Q: What does PBEsol give for the (11-20) surface of KInS2 (R-3m) (5.8 Å film)?
A: The E_surf is 0.42 J/m2.

Q: What does PBE give for a (110) film of GaSb (about 13 Å thick, with P for the outermost Sb)?
A: The E_vac − E_CBM is 4.49 eV.

Q: What does LDA give for a sheet of monoclinic PtSSe (P21/m, No. 11) (number of layers: 2)?
A: The E_vac − E_CBM is 4.92 eV.

Q: What does rev-vdW-DF2 give for monoclinic MnPtS4 (P2/m, No. 10)?
A: The atomic volume is 17.8 Å^3/atom.

Q: What does PBEsol give for rhombohedral GeN8Si5 (R-3m, No. 166)?
A: The calculated density is 4.498 g/cm^3, the average nearest-neighbour interatomic distance is 1.817 Å, the lattice constant a is 5.528 Å, the lattice parameter c is 13.61 Å, the average distance from Si to its 4 nearest neighbors is 1.845 Å and the average distance from Ge to its 4 nearest neighbors is 1.952 Å.

Q: What does HSE06@PBE give for the (11-20) surface of LaYO3 (P3m1) (7.6 Å film)?
A: The E_vac − E_CBM is 1.07 eV.

Task: estimate the MACE-MPA-0 (machine-learned potential) result for a sheet of monoclinic Ga5InTe6 (Cm, No. 8) (1 ML) (remark: doubtful: it includes the strain energy of another functional's geometry).
Answer: E_f -0.37 eV atom⁻¹

Task: estimate the PBEsol result for rhombohedral Al8AsP3Sb4 (R3m, No. 160).
Answer: calculated density 3.619 g/cm^3, average nearest-neighbour interatomic distance 2.461 Å, lattice constant a 8.252 Å, lattice parameter c 20.32 Å, average distance from As to its 4 nearest neighbors 2.502 Å and average distance from P to its 4 nearest neighbors 2.444 Å

Task: estimate the LDA result for a sheet of orthorhombic GeS (number of layers: 2).
Answer: IP 5.23 eV
Measurements on GeS (orthorhombic (GeS-type, Pnma)) find an ionisation energy of 5.7 eV (photoemission).

Q: What does r²SCAN give for the (1 0 1) face of tetragonal Ge2Rh2Sr (I4/mmm, No. 139) (3.9 Å thick layer)?
A: The electronic density of states near the Fermi level (within about 0.2 eV) is 0.723 states/eV per atom.

Task: estimate the PBE result for a sheet of rhombohedral O2W (R3m, No. 160) (number of layers: 4).
Answer: E_vac − E_CBM 5.35 eV

Q: What does r2SCAN+D3(BJ) give for the (100) surface of BaCdPF (P4/nmm) (13.1 Å film)?
A: The E_surf is 0.89 J/m2.

Q: What does HSE06 give for a neutral Mo vacancy in a sheet of MoSTe (under +1% of biaxial strain in its plane, 36-atom cell) (remark: doubtful)?
A: The E_vac − E_CBM is 4.31 eV.

Q: What does SevenNet-0 (machine-learned potential) give for baddeleyite-type TiO2 (P21/c)?
A: The atomic volume is 9.9 Å^3/atom.
As measured, TiO2 (P21/c) has a volume of 8.68 Å³/atom (diffraction).

Task: estimate the PBE result for the (1 0 0) face of tetragonal Ge2Ni2Y (I4/mmm, No. 139) (6.1 Å thick layer).
Answer: electronic density of states near the Fermi level (within about 0.2 eV) 0.684 states/eV per atom

Task: estimate the PBEsol result for monoclinic Ge2SiSn (Cm, No. 8).
Answer: calculated density 4.946 g/cm^3, average nearest-neighbour interatomic distance 2.453 Å, lattice constant a 7.090 Å, lattice constant b 12.29 Å, lattice parameter c 6.753 Å and conventional unit-cell parameter β 90.01 °

Q: What does PBE give for Sn substituting for Ga (next to 1 As, 1 P and 2 Sb) in Ga2Al4As2PSb3 (Pm) (1 in 4) (remark: doubtful: it includes the strain energy of another functional's geometry)?
A: The energy of substitution is 1.07 eV.

Task: estimate the PBE result for the (11-20) face of rhombohedral BiSe2Tl (R-3m, No. 166) (10.8 Å thick layer).
Answer: E_vac − E_CBM 4.30 eV

Q: What does PBE give for tetragonal AlCoCu (I4mm, No. 107)?
A: The lattice constant a is 2.868 Å, the lattice parameter c is 8.742 Å, the calculated density is 6.904 g/cm^3, the average nearest-neighbour interatomic distance is 2.458 Å and the separation of the closest pair of atoms is 2.427 Å.

Task: estimate the PBEsol+D3(BJ) result for a sheet of trigonal CuI (P3m1, No. 156) (number of layers: 2).
Answer: calculated band-gap energy 2.20 eV
In the lab, bulk CuI (γ, zincblende, F-43m) shows a band gap of 3.12 eV (0 K, direct).

Q: What does MACE-MPA-0 (machine-learned potential) give for rhombohedral CoCu3 (R-3m, No. 166)?
A: The lowest Γ-point phonon frequency excluding acoustic modes (imaginary reported as negative) is 79.36 1/cm.

Task: estimate the PBE+D3(BJ) result for a sheet of monoclinic Hf2S8SnTi (Pm, No. 6) (1 ML).
Answer: average nearest-neighbour interatomic distance 2.496 Å, distance between the outermost atomic planes 3.111 Å, lattice constant a 3.575 Å and lattice constant b 12.45 Å

Q: What does PBE+D3(BJ) give for alpha-quartz GeO2 (P3221)?
A: The atomic volume is 13.5 Å^3/atom.
Experiment gives it a volume of 13.53 Å³/atom (diffraction).

Q: What does PBE give for Be2Zn3SeSTe3 (Pm)?
A: The avg. NN distance (Se) is 2.205 Å and the avg. NN distance (S) is 2.096 Å.

Task: estimate the WC result for WMoO6 (P4mm).
Answer: calculated widest gap in the density of states around EF 0.270 eV and calculated ε(lowest unoccupied) − ε(highest occupied) 0.018 eV

Task: estimate the r²SCAN result for a sheet of monoclinic Mo2S3Se (Pm, No. 6) (number of layers: 2) (remark: doubtful).
Answer: E_vac − E_CBM 4.08 eV

Task: estimate the AM05 result for Heusler TiRu2Al (Fm-3m) (remark: doubtful).
Answer: electronic density of states near the Fermi level (within about 0.4 eV) 0.735 states/eV per atom

Task: estimate the PBE result for Cd substituting for Al in CuAlSn2O6 (R3) (1 in 4).
Answer: lattice constant a 5.375 Å, lattice parameter c 14.06 Å, avg. dopant–NN distance (6 neighbors) 2.277 Å and relative change in volume per atom 3.422 %

Q: What does PBEsol give for monoclinic Na2O4SnZn (C2/m, No. 12)?
A: The elastic-constant Debye temperature TD is 491.2 K.

Q: What does MACE-MPA-0 (machine-learned potential) give for trigonal HfN3Zr2 (P-3m1, No. 164)?
A: The shear modulus (VRH average) is 129.3 GPa, the VRH-averaged elastic modulus E is 332.5 GPa, the stiffness matrix element C11 is 422.7 GPa, the stiffness matrix element C12 is 163.6 GPa, the stiffness matrix element C13 is 189.6 GPa and the stiffness matrix element C33 is 396.4 GPa.

Q: What does PET-MAD-S 1.6+D3(BJ) (machine-learned potential) give for a sheet of GaS (P-6m2) (4 layers)?
A: The cleavage energy is 0.31 J/m2.

Task: estimate the PBE+D3(BJ) result for monoclinic BiSSbTe2 (Cm, No. 8).
Answer: atomic volume 29.7 Å^3/atom